DFT results

[HSE12s] AlMgNi2 [P4/mmm, No. 123], +0.75% strain applied along the [110] axis (remark: without LO-TO splitting): ω_max(Γ) = 322 cm-1
[LDA] layered α-lithium aluminum oxide: atomic volume = 7.8 Å³ per atom; vs experiment: LiAlO2 (P41212): volume 10.43 Å³/atom (345 K, diffraction)
[PBEsol+D3] MgZnSe2 [I-42d]: atomic volume = 23.7 Å³ per atom
[PET-MAD-S 1.6 (machine-learned potential)] Y6InAgZn4 [I4/mmm]: atomic volume = 23.5 Å³ per atom